Simulation summary

PBEsol gives Sr2CuZn [R3m] (uniaxial [11-20] strain of +1.2%) a cell volume per atom of 31.5 Å³/atom.
HSE06 predicts that Hf2TaNb5S12 [P1] has a cell volume per atom of 21.1 Å³/atom.
MACE-MPA-0+D3(BJ) (machine-learned potential) gives Hf2Se4I3Br [P1] a cell volume per atom of 29.9 Å³/atom.
PBEsol predicts that Be2Hg4TeSe5 [Cm] has a cell volume per atom of 24.9 Å³/atom.
PBEsol gives sodium bismuth fluoride (NaBiF4) [P4/mmm] a cell volume per atom of 14.2 Å³/atom.
r2SCAN gives Ca4BiSe2I [I4/mmm] a cell volume per atom of 30.3 Å³/atom.
Measurements on unstrained SiC (R3m) find a volume of 10.33 Å³/atom (diffraction). PBEsol predicts that silicon carbide (SiC) [Imm2] (-0.8% (100) biaxial strain) has a cell volume per atom of 10.7 Å³/atom.
vdW-DF2 predicts that HfPdGe [F-43m] has a cell volume per atom of 20.9 Å³/atom.
vdW-DF-cx+U predicts that BaSrWMoO8 [I-4] has a cell volume per atom of 15.5 Å³/atom.
In the lab, In2S3 (R-3c) at ambient pressure shows a volume of 21.83 Å³/atom (diffraction). PBEsol predicts that corundum-type indium(III) sulfide (at 4 GPa) has a cell volume per atom of 21.0 Å³/atom.
Experiment gives Cu3Sn (Cmcm) a volume of 14.29 Å³/atom (293 K, diffraction). r2SCAN gives Cu3Sn [P63/mmc] a cell volume per atom of 14.1 Å³/atom.
HSE06 gives LaYCu2Al6 [Amm2] a cell volume per atom of 18.9 Å³/atom.
MACE-MPA-0 (machine-learned potential) gives AgAlSnSe4 [I-4] a cell volume per atom of 28.1 Å³/atom.
PBEsol predicts that CdZnGeSe4 [I-4] (uniaxial [100] strain of +2.4%) has a cell volume per atom of 24.8 Å³/atom.
HSE03+SOC predicts that BaAu2As2 [P2_1/m] has a cell volume per atom of 23.0 Å³/atom.
mBEEF predicts that SrMgAl4 [P6/mmm] (uniaxial [11-20] strain of +2%) has a cell volume per atom of 22.5 Å³/atom.